Simulation summary

| Formula | Symmetry | System | Method | Computed band gap [eV] | experiment |
|---|---|---|---|---|---|
| cubic SnSi7 | #215 | - | GW (G0W0@PBE) | 0.7 | - |
| zinc-blende SiGe | F-43m | - | GW (G0W0@PBE) | 1.0 | Si0.5Ge0.5 (alloy, amorphous): optical gap = 1.43 eV (film, hydrogenated a-Si,Ge:H, about 50 at.% Ge, magnetron sputtered, Tauc plot) |
| BaSrHf2O6 | P4/mmm | P4/mmm order with 67% unlike pairs | r2SCAN0 | 6.2 | - |
| NaCl-type BaSe | - | - | GW (G0W0@LDA) | 2.8 | band gap = 3.6 eV |